Simulation summary

1. Fe5Ga (space group P-3m1): PET-OMat-S (machine-learned potential) (remark: without LO-TO splitting) ω$_{max}$(Γ) 291 cm⁻¹
2. CS2 (space group P42/mnm), at 1 GPa: r2SCAN+rVV10 frequency of the lowest Γ-point optical mode (negative values denote imaginary frequencies) 73.55 cm⁻¹
3. CdHg$_3$ZnTe$_5$ (space group No. 160): r2SCAN unit-cell edge length a 4.583 Å, unit-cell edge length c 56.22 Å, ρ 6.907 g cm⁻³, nearest-neighbor distance averaged over all atoms 2.784 Å
4. LiAlS$_2$ (space group No. 122): r2SCAN C$_{13}$ 43.31 GPa, C$_{33}$ 67.50 GPa, C$_{44}$ 37.95 GPa, Poisson's ratio ν$_H$ in the Hill approximation 0.289, polycrystalline P-wave velocity 6.304 km s⁻¹, S-wave velocity of the polycrystalline material 3.436 km s⁻¹
5. Sr$_3$Sc$_2$O$_6$ (space group No. 139): PBEsol (remark: without LO-TO splitting) ω$_{max}$(Γ) 675 cm⁻¹
6. C18H12N2O2 (space group P-1): rVV10 average volume per atom 9.4 Å^3/atom [experiment: volume = 9.83 Å³/atom (diffraction)]
7. MnO$_4$ (space group No. 10), spins ferromagnetic: TM near-Fermi-level density of states (DOS, window half-width ≈ 0.4 eV) 0.208 states/eV per atom, DOS spin polarization near E$_F$ 84.52 %, maximum site-projected spin moment 2.342 Bohr magnetons
8. CrPt6Pb (space group P4/mmm): PBEsol (remark: doubtful) magnetocrystalline anisotropy energy (positive for an easy axis) 0.534 meV/atom, uniaxial magnetocrystalline anisotropy constant K$_u$ (positive for easy axis) 5.463 MJ/m³
9. C$_{22}$H$_{19}$NOSe (space group No. 1), at 1 GPa: rVV10 calculated band gap 1.88 eV
10. YCuP2Se6 (space group P-31c): HSE06+D3(BJ) calculated E$_g$^dir 1.950 eV
11. Nb$_5$Ir$_4$Pd (space group No. 123): optPBE-vdW near-Fermi-level density of states (DOS, window half-width ≈ 0.2 eV) 0.851 states/eV per atom
12. Ta$_5$Bi (space group No. 65): HSE06 near-Fermi-level density of states (DOS, window half-width ≈ 0.2 eV) 0.519 states/eV per atom
13. KLiNb2S6 (space group R3): GLLB-SC m$_e$* 1.32 m0
14. MnFe$_2$In$_3$ (space group No. 123): MS1 (remark: not the ground state) net magnetization 1.39 μB/atom
15. MoW$_3$S$_8$ (space group No. 44), -1.5% uniaxial strain along [100]: r2SCAN+D3(BJ) calculated E$_g$^dir 1.695 eV [experiment: Mo0.25W0.75S2 (alloy, P63/mmc): optical gap = 1.9 eV (1 layer, reflectance contrast at room temperature)]
16. KBrF$_6$ (space group No. 166): HSE06 average volume per atom 16.0 Å^3/atom